First-principles data

[r2SCAN] KAg2PSe4 (I222), on the lattice of KAu2PSe4: computed bandgap = 1.13 eV
[rVV10] ordered In0.5Ga0.5S0.5Se0.5 (R3m), (0001) in-plane biaxial strain of -1.6%: electron effective mass = 0.10 m₀
[r2SCAN] Pd4Ni3Ga (I4/mmm): electronic density of states near the Fermi level (within about 0.2 eV) = 0.993 states/eV per atom, DOS spin polarization near EF = -79.97 %, largest on-site spin moment = 0.917 Bohr magnetons
[LDA] TaCo3Al2 (P4/mmm): formation energy per atom = -0.54 eV/atom
[CHGNet 0.3.0 (machine-learned potential)] nickel(II) selenate (Cmcm) (remark: not the ground state): cell volume per atom = 12.2 Å3/atom [experiment: volume 11.58 Å³/atom (diffraction)]
[r2SCAN] GaAlBi2 (Fdd2): reflectance (589 nm) = 43.67 %, index of refraction n for 589 nm light = 3.474, imaginary part of the refractive index at 589 nm = 2.157, index of refraction n for 193 nm light = 0.728, imaginary part of the refractive index at 193 nm = 2.073
[r²SCAN+rVV10] C6H12N2Te4 (P-1): threshold energy for strong absorption (10 per micrometer) = 1.891 eV, reflectance (589 nm) = 25.65 %, index of refraction n for 589 nm light = 2.914, imaginary part of the refractive index at 589 nm = 0.598, index of refraction n for 193 nm light = 1.682, imaginary part of the refractive index at 193 nm = 1.422
[MACE-MPA-0 (machine-learned potential)] Ca3IrO6 (Fm-3m): formation energy per atom = -2.10 eV/atom
[PBEsol+DMFT] CuAgIrBr6 (R3): largest paramagnetic-state d-shell local moment at long times = 0.001 Bohr magnetons, largest instantaneous d-electron local moment = 0.090 Bohr magnetons, quasiparticle mass enhancement 1/Z = 1.000
[MACE-MPA-0 (machine-learned potential)] Zr3Ni4 (I4/mmm): GH = 47.76 GPa, Hill-averaged Young's modulus = 125.3 GPa, C11 = 164.5 GPa, C12 = 96.51 GPa, C13 = 82.85 GPa, C33 = 150.3 GPa
[PBEsol] LaRuMnSi2 (F222): net magnetic moment μ = 0.37 Bohr magnetons per atom
[HSE06] CdPt2Al (P4/mmm) (remark: doubtful: it includes the strain energy of another functional's geometry): formation energy per atom = -0.90 eV/atom
[rev-vdW-DF2] ordered In0.5Ga0.5S0.25Se0.75 (Pm): orientationally averaged effective hole mass (harmonic average) = 0.168 m₀
[r²SCAN+D3(BJ)] TaNbSe (Imma): electronic density of states near the Fermi level (within about 0.4 eV) = 0.545 states/eV per atom, energy relative to the P4mm ordering with 54% unlike pairs = 1.113 meV/atom
[PBEsol] CsErS2 (P63/mmc) (remark: not the ground state): formation energy per atom = -1.81 eV/atom
[PBEsol] GdBi2O4Cl (P4/mmm), -3% biaxial strain in the (001) plane: net magnetic moment μ = 0.88 Bohr magnetons per atom
[PBEsol] Fe2Rh3Pt2Ni (Amm2): formation energy per atom = -0.03 eV/atom
[PET-OMAD-S (machine-learned potential)] La6TiNbBi10 (P-31m), (0001) in-plane biaxial strain of +1%: cell volume per atom = 29.2 Å3/atom
[r2SCAN] HfSnO4 (P-4m2), at 9 GPa: orientationally averaged effective hole mass (harmonic average) = 1.541 m₀
[PET-OMat-S (machine-learned potential)] ScIr2Cd (Fm-3m): GH = 44.48 GPa, Hill-averaged Young's modulus = 122.1 GPa, C11 = 180.3 GPa, C12 = 148.8 GPa, C44 = 86.15 GPa, ν (Hill average) = 0.372
[GW (G0W0@PBE)] chalcostibite copper antimony disulphide: computed smallest valence-to-conduction band gap at the same k-point = 1.278 eV, 50th-percentile optical transition energy = 3.580 eV [experiment: smallest direct gap 1.6 eV (300 K, optical absorption)]
[PBEsol+DMFT] NiSi2 (C2/m): computed bandgap = 0.00 eV
[MACE-MPA-0 (machine-learned potential)] Pd6PbSb (Cm): GH = 40.42 GPa, Hill-averaged Young's modulus = 110.4 GPa, highest zone-center phonon frequency of the computed cell = 170.5 cm-1, ΔE relative to the P4/mmm configuration = -1.243 meV/atom, ν (Hill average) = 0.366, longitudinal wave velocity of the polycrystalline aggregate = 4.051 km s⁻¹
[PBEsol] CrBi4Te7 (C2/m): length of lattice vector a = 14.03 Å, b-axis length = 4.313 Å, c-axis lattice parameter = 13.06 Å, calculated density = 7.736 g/cm^3, ⟨dNN⟩ = 2.931 Å, cell angle beta (conventional cell) = 104.6 deg
[HSE06] Li2Ni2TeO6 (C2/m) (remark: not the ground state): net magnetic moment μ = 0.36 Bohr magnetons per atom
[PET-OMAD-S (machine-learned potential)] PbZn4Te5 (R-3m) (remark: without LO-TO splitting): highest Γ-point phonon frequency = 143 cm-1
[LDA] B2 barium monosulfide, under an applied pressure of 3 GPa: computed smallest valence-to-conduction band gap at the same k-point = 1.303 eV [experiment: BaS (NaCl type, Fm-3m) at ambient pressure: smallest direct gap 3.94 eV (single crystal, 2 K, direct gap at X point)]
[LDA] CrPt2Cd (P4/mmm), with the lattice vectors of CrPt2Ag: net magnetic moment μ = 0.00 Bohr magnetons per atom
[WC] PbHg2SeTe2 (Cm): electron effective mass = 0.18 m₀
[PBEsol] HfMnCoSn (F-43m): C44 = 103.2 GPa, ν (Hill average) = 0.270, longitudinal wave velocity of the polycrystalline aggregate = 5.280 km s⁻¹, polycrystalline transverse sound velocity = 2.966 km s⁻¹, θD from the mean sound velocity = 401.9 K
[PBEsol] Co2Pt2Ni (Imm2): cell volume per atom = 12.5 Å3/atom
[r2SCAN] In8Al2P8BiSb (Pm), (010)-plane biaxial strain: +2%, cell clamped out of plane (remark: doubtful: the k-mesh, or the interpolation on it, may be too coarse): shortest bond length from Bi to its first coordination sphere = 2.706 Å, first-shell Bi bond distance (max.) = 2.944 Å